Simulation summary

Within r2SCAN, IrGe4 (space group P3121) (+2% uniaxial strain along [11-20], other dimensions held) is found to have a mean nearest-neighbour distance of 2.561 angstrom, a minimum first-shell distance around Ge of 2.536 angstrom and a d_max from Ge to its first coordination shell of 3.158 angstrom.
V3WCN2 (space group Imm2) (ε_biax = +2.4% in the (010) plane, all other strains zero) was studied in PET-OMAD-S (machine-learned potential), where its total energy per atom referenced to zero strain equals 23.39 meV per atom and its mean biaxial stress (tension positive) equals 14.55 GPa.
Within r2SCAN, HfSeCl2 (space group R3m) is found to have a volume of 20 Å³/atom.
Within r2SCAN, diniobium pentoxide (space group Pmma) is found to have a heat of formation of -2.9 eV atom⁻¹. In the lab, Nb2O5 (phase not stated) shows a formation enthalpy of -2.815 eV/atom (298 K).
Within r2SCAN, LaAu3Al2 (space group P6/mmm) is found to have a volume of 20 Å³/atom.
C12H4I4O2S4 (space group P-1) was studied in r2SCAN+rVV10, where its unit-cell parameter a equals 6.864 angstrom, its b lattice parameter equals 7.450 angstrom, its cell length c equals 9.740 angstrom, its ρ equals 3.141 g/cc, its mean nearest-neighbour distance equals 1.426 angstrom and its minimum first-shell distance around H equals 1.081 angstrom. Experimentally, it has a = 7.1, b = 7.729, c = 9.751 Å (single crystal, 300 K, synchrotron single-crystal X-ray diffraction, on the paper's own axes).
Within PET-OMat-S (machine-learned potential), UAsSe (space group P4/nmm) is found to have a bulk modulus K of 78 GPa. Experiment gives UAsSe (P4/nmm) a bulk modulus of 99 GPa.
FeNiAl2 (space group P4/mmm) was studied in LDA, where its volume equals 11 Å³/atom.
Ag2SiTe3 (space group Imm2) was studied in HSEsol, where its calculated bandgap equals 0.0 eV.
FeCo3Ni2 (space group Amm2) was studied in PET-OMat-S (machine-learned potential), where its Voigt–Reuss–Hill shear modulus equals 93.82 GPa, its E_VRH equals 206.1 GPa, its Poisson's ratio from the Hill-averaged bulk and shear moduli equals 0.099, its aggregate compressional wave velocity VP equals 4.818 km s⁻¹, its polycrystalline shear wave velocity equals 3.215 km s⁻¹ and its θD^el equals 475.2 K.
AuIn2 (space group Fm-3m) ((110)-plane biaxial strain: -1.5%) was studied in LDA, where its DOS within ~0.2 eV of EF equals 0.333 states/eV per atom, its ⟨vF⟩ equals 11.47 10⁵ m/s and its mean biaxial stress (tension positive) equals -1.278 GPa.
Within PBEsol, Hg3SeTe2 (space group I-4m2) is found to have a lowest ω_opt(Γ) (< 0 if imaginary) of 17.81 cm^-1.